Calculated properties

Calculations on AgVCl6 [No. 15] with r2SCAN+rVV10 yield a maximum on-site magnetic moment of 0.83 μB and a net magnetization of 0.00 T.
Calculations on KCu2Mo2Cl9 [No. 174] with r2SCAN yield a maximum on-site magnetic moment of 1.74 μB and a net magnetization of 0.00 T.
With r2SCAN, we obtain for Ra2FeGeO6 [No. 4] a maximum on-site magnetic moment of 2.81 μB, a net magnetization of 0.00 T and a magnetic energy difference ΔE = E_other − EFM (lowest-energy other order) of -1 meV per magnetic atom.
With r2SCAN, we obtain for NaAg2CuF6 [P21] a maximum on-site magnetic moment of 1.08 μB, a net magnetization of 0.00 T and a magnetic energy difference ΔE = E_other − EFM (lowest-energy other order) of -11 meV per magnetic atom.
Calculations on Tl2Bi2CuO5 [No. 75] with r2SCAN+rVV10 yield a maximum on-site magnetic moment of 0.62 μB, a net magnetization of 0.00 T and a magnetic energy difference ΔE = E_other − EFM (lowest-energy other order) of -5.9 meV per magnetic atom.
With r2SCAN, we obtain for LiMnF3 [Fddd] a maximum on-site magnetic moment of 4.21 μB, a net magnetization of 0.00 T and a magnetic energy difference ΔE = E_other − EFM (lowest-energy other order) of -5 meV per magnetic atom.
With r2SCAN+rVV10, we obtain for CrOCl (chromium(III) oxychloride) [No. 59] (remark: the magnetic order is undecided) a maximum on-site magnetic moment of 2.44 μB, a net magnetization of 0.74 T and a magnetic energy difference ΔE = E_other − EFM (lowest-energy other order) of 0.1 meV per magnetic atom.
With r2SCAN+U, we obtain for LiFe2F6 [C2] a maximum on-site magnetic moment of 4.08 μB, a net magnetization of 0.80 T and a magnetic energy difference ΔE = E_other − EFM (lowest-energy other order) of -12 meV per magnetic atom.
Calculations on CrWCl6F [No. 131] with r2SCAN+U yield a maximum on-site magnetic moment of 2.53 μB, a net magnetization of 0.00 T and a magnetic energy difference ΔE = E_other − EFM (lowest-energy other order) of -12 meV per magnetic atom.
Calculations on cubic ETO with r2SCAN (remark: the magnetic order is undecided) yield a maximum on-site magnetic moment of 6.68 μB, a net magnetization of 0.00 T, a magnitude of the spin polarisation of the Fermi-level density of states of 0.0 % and a magnetic energy difference ΔE = E_other − EFM (lowest-energy other order) of -4 meV per magnetic atom. As measured, EuTiO3 (perovskite, slightly tetragonal at low temperature, I4/mcm) has a saturation moment per atom of 1.346 μB (powder, SQUID magnetometry).
With r2SCAN+U, we obtain for NaYVO4 [No. 113] a maximum on-site magnetic moment of 0.70 μB, a net magnetization of 0.00 T and a magnetic energy difference ΔE = E_other − EFM (lowest-energy other order) of -49 meV per magnetic atom.
Calculations on MnPd2 [No. 71] with r2SCAN yield a maximum on-site magnetic moment of 4.12 μB, a net magnetization of 0.00 T, a magnitude of the spin polarisation of the Fermi-level density of states of 0.0 % and a magnetic energy difference ΔE = E_other − EFM (lowest-energy other order) of -121.6 meV per magnetic atom. In the lab, MnPd2 (orthorhombic, Pnma) shows an ordered moment of 4 μB (powder, for Mn, sample with 32 at% Mn, neutron diffraction).